CeWO4Cl in Pc, on the r2SCAN+U structure by CAM-B3LYP => computed min. direct gap 6.29 eV
chalcopyrite AgAlSe2 in I-42d, on the r2SCAN structure by G0W0@r2SCAN, plus r2SCAN's shift by spin-orbit coupling => computed min. direct gap 2.57 eV [expt.: band gap = 2.55 eV]
Tl2S in R3 by HSEsol => computed min. direct gap 1.41 eV [expt.: band gap = 1.12 eV (anti-CdI2-type superstructure, optical absorption)]
TeCl4 in C2/c by HSEsol => computed min. direct gap 4.07 eV
K3Ta2AsS11 in Cc, on the r2SCAN structure by DFT-HSE06 => computed min. direct gap 2.86 eV [expt.: optical gap = 2.21 eV (powder, electronic absorption spectroscopy)]
Mg2Si in Fm-3m by DFT-HSE06 => computed min. direct gap 2.54 eV [expt.: smallest direct gap = 2.17 eV]
Bi7O5F11 in C2, on the r2SCAN structure by G0W0@PBE => computed min. direct gap 5.74 eV [expt.: band gap = 4.05 eV (UV-vis diffuse reflectance)]
RbAuI3 in C2/m, on the r2SCAN+rVV10 structure by TASK => computed min. direct gap 0.77 eV
cubic TlMnCl3 by AM05 => computed min. direct gap 2.31 eV
Ag3PO4 in P-43n, on the r2SCAN structure by DD-r2SCANH with spin-orbit coupling => computed min. direct gap 2.86 eV
melilite-type Ca2ZnSi2O7 by PBE0 => computed min. direct gap 7.00 eV
B1 PbS by revPBE+D3 => computed min. direct gap 0.40 eV [expt.: smallest direct gap = 0.41 eV (rocksalt, 300 K)]
YSAG (Y3Sc2Al3O12), on the r2SCAN structure by r2SCAN0 => computed min. direct gap 7.23 eV [expt.: band gap = 6.0 eV (garnet, 298 K)]
Ba2BiInS5 in Cmc21, on the r2SCAN+rVV10 structure by DFT-HSE06 => computed min. direct gap 2.76 eV
Ba2NiWO6 in Fm-3m by r2SCAN+D3 => computed min. direct gap 3.08 eV [expt.: band gap = 3.2 eV (powder, UV-visible diffuse reflectance)]
NaB3O5 in P21/c by r2SCAN0 => computed min. direct gap 8.23 eV